r2SCAN+rVV10 run on CdAlSbTe(010) surface (Pmn2₁) finished: E_vac − E_VBM = 5.0 eV
DFT (LDA) run on tantalum iron silicide (TaFeSi) (Pnma), compare: elements finished: DFT-LDA atomic volume = 12.76 Å³ per atom, LDA formation energy = -0.682 eV atom⁻¹, LDA max. site moment = 0.00 μB
DFT (r2SCAN) run on La-Ru compound La₄Ru (C2/m) finished: compression modulus = 26 GPa
DFT-PBEsol run on Mn-Pd compound Mn₃Pd₅ (Cmmm) finished: largest site-resolved magnetic moment = 3.72 μB, J_s = 0.41 T, unsigned degree of spin polarisation at E_F = 17 %, E(lowest non-FM order) − E(FM) = -172 meV per magnetic atom; vs expt.: ordered moment = 4.2 μB (orthorhombic, powder, for Mn, one of two inequivalent Mn sites, neutron diffraction)
DFT (r2SCAN) run on Ag2HgGeTe2S2 (Fmm2), no spin finished: atomic volume = 28 Å³ per atom
hybrid DFT (HSE06) run on Ag₁₆PbMg₇Ge₈O₃₂ (I4̄) finished: theoretical band-gap energy = 1.6 eV
RPBE run on cadmium indium tin arsenide (CdIn₂SnAs₄) (I4̄2m), (110) slab finished: surface energy = 0.4 J/m²
r2SCAN+rVV10 run on ruthenium vanadium telluride (RuVTe₃) (P2₁/m) finished: energy per unit area required to peel a layer from the bulk = 25.0 meV Å⁻²
r2SCAN+D4 run on zirconium tantalum selenide (Zr₃TaSe₈) (P3̄m1) finished: compression modulus = 33 GPa
PBE0 run on magnesium cadmium selenide (Mg₂CdSe₃) (Cc) finished: magnetization M = 0.0 Bohr magnetons per atom
DFT (r2SCAN) run on Ba-Au-In compound BaAu₂In₂ (Pnma), (201) slab finished: WF = 3.6 eV
DFT (r2SCAN) run on ordered Hf₀.₇₅Zr₀.₂₅O₂(102) surface (I4̄2m) finished: surface energy = 1.8 J/m²
DFT (r2SCAN) run on cubic calcium fluoride finished: atomic volume = 13 Å³ per atom; vs expt.: volume = 13.58 Å³/atom (diffraction)
DFT (r2SCAN) run on Zr2NbSi2 (P4/mbm), (211) surface finished: WF = 3.9 eV
DFT (r2SCAN) run on Nb-Pt-Zn compound NbPt₂Zn (I4/mmm) (remark: the magnetic order is undecided) finished: magnetization M = 0.2 Bohr magnetons per atom
r2SCAN with spin-orbit coupling run on AgAlTe2 (I-42d) finished: valley splitting at the valence band maximum (r2SCAN) = 0.000 meV